When HfTaC2 (space group R-3m) is calculated with SCAN, the density of electronic states g(E) within roughly 0.4 eV on either side of the Fermi level is 0.257 states/eV per atom.

When the (0001) surface of hexagonal diamond Sn (space group P63/mmc) (15.4 Å film, hydrogen-capped) is calculated with DFT-LDA, the density of electronic states g(E) within roughly 0.2 eV on either side of the Fermi level is 0.028 states/eV per atom.

We ran DFT (PBEsol) on a neutral O monovacancy (V_{O}) (next to 1 Ga and 2 In) in monoclinic InGa₂AlO₆ (space group Cm) (30-atom supercell) and found that its mean outward NN displacement Δr around the defect is -0.235 Å and its maximum host-atom displacement is 0.376 Å.

When a two-dimensional (2D) nanosheet of 3R-GaSe (3-layer-thick film) is calculated with DFT-LDA, the calculated band gap E_g is 1.0 eV. As measured, GaSe (R3m) has a band gap of 3.5 eV (film, doped, 1 layer, 77 K, Scanning tunnelling spectroscopy).

We ran AM05 on CuPt-ordered InAlP₂ (space group R3m) (remark: doubtful: it includes the strain energy of another functional's geometry) and found that its E_form is -0.3 eV per atom.

We ran MACE-MPA-0 (machine-learned potential) on tetragonal MnFeGe₄ (space group I422) and found that its elastic stiffness constant C44 is 30.59 GPa.

We ran DFT (r2SCAN) on the (100) surface plane of orthorhombic AuSn₂ (space group Pbca) (film thickness 3.5 Å) and found that its work function Φ is 4.5 eV.

We ran DFT (PBEsol) on the (11-20) surface plane of rhombohedral PdNi (space group R-3m) (film thickness 5.4 Å) and found that its work function Φ is 4.8 eV.

When a thin film exposing the (11-20) face of CoFe (thickness: approx. 9 Å) is calculated with DFT (PBE) (remark: doubtful: a missing or small moment may come from starting with too little spin, or none), the density of electronic states g(E) within roughly 0.2 eV on either side of the Fermi level is 2.447 states/eV per atom.

We ran AM05 on the (101) surface plane of tetragonal WSi₂ (film thickness 6.0 Å) (remark: doubtful: it includes the strain energy of another functional's geometry) and found that its surface energy is 2.6 J m⁻².

When a thin film exposing the (100) face of PtSi (around 11 angstroms thick, outermost silicon swapped out for aluminum) is calculated with DFT (PBEsol), the work function Φ is 4.3 eV.

When orthorhombic Ta₂MoSiN₂ (space group Amm2) is calculated with DFT (PBEsol), the density of electronic states g(E) within roughly 0.4 eV on either side of the Fermi level is 0.367 states/eV per atom.

When the (110) surface plane of orthorhombic HfTiO₄ (space group Pmc2₁) (film thickness 7.1 Å) is calculated with DFT (PBEsol), the surface energy is 0.5 J m⁻².

When the (110) surface plane of L10 PdPt (film thickness 17.5 Å) is calculated with DFT (PBEsol), the density of electronic states g(E) within roughly 0.2 eV on either side of the Fermi level is 1.838 states/eV per atom.

We ran DFT (PBE) on the (11-20) surface of TaMoC2 (space group P-6m2) (8.9 Å film) (remark: doubtful: it includes the strain energy of another functional's geometry) and found that its surface energy is 3.0 J m⁻².

When the (100) surface plane of orthorhombic CdAl₂ (space group Immm) (film thickness 13.0 Å) is calculated with DFT (PBEsol) (remark: doubtful), the density of electronic states g(E) within roughly 0.2 eV on either side of the Fermi level is 0.378 states/eV per atom.

When rhombohedral GeCr₂SiSe₆ (space group R3) is calculated with HSEsol, the maximum local spin moment is 3.114 μB.

We ran MACE-MPA-0 (machine-learned potential) on trigonal HfTi₂C₃ (space group P-3m1) (remark: without LO-TO splitting) and found that its top zone-centre optical mode is 644 cm-1.

When orthorhombic Pb₃SSe₂ (space group Immm) is calculated with hybrid DFT (HSE06), the calculated band gap E_g is 0.9 eV.

When Sb at the Se position (Sb_{Se}) in 1T-SnSSe (biaxial ε_∥ = +0.75% on (0001), doping level 1/9) is calculated with HSE03 (remark: doubtful: the step to a band edge, which was taken from another method's bands, may not hold here), the calculated HOMO-LUMO energy gap ΔE_HL is 0.000 eV.

We ran DFT (r2SCAN) on neutral O in an interstitial position (Oᵢ) in orthorhombic Ti₄CN₃ (space group Cmmm) (32-atom supercell) and found that its density of electronic states g(E) within roughly 0.4 eV on either side of the Fermi level is 0.333 states/eV per atom.

We ran DFT-LDA on Se substituting for I in AgO4I (space group I-42m) (1 in 4) (remark: doubtful) and found that its net spin magnetic moment per cell is 0.000 μB and its maximum local spin moment is 0.000 μB.

When a two-dimensional (2D) nanosheet of monoclinic GaNbS₂Se₂ (space group Pm) (layer number N = 1) is calculated with r2SCAN+D3(BJ), the E_form is -0.7 eV per atom.

When SrSi2 (space group I41/amd) is calculated with rSCAN, the density of electronic states g(E) within roughly 0.4 eV on either side of the Fermi level is 0.265 states/eV per atom.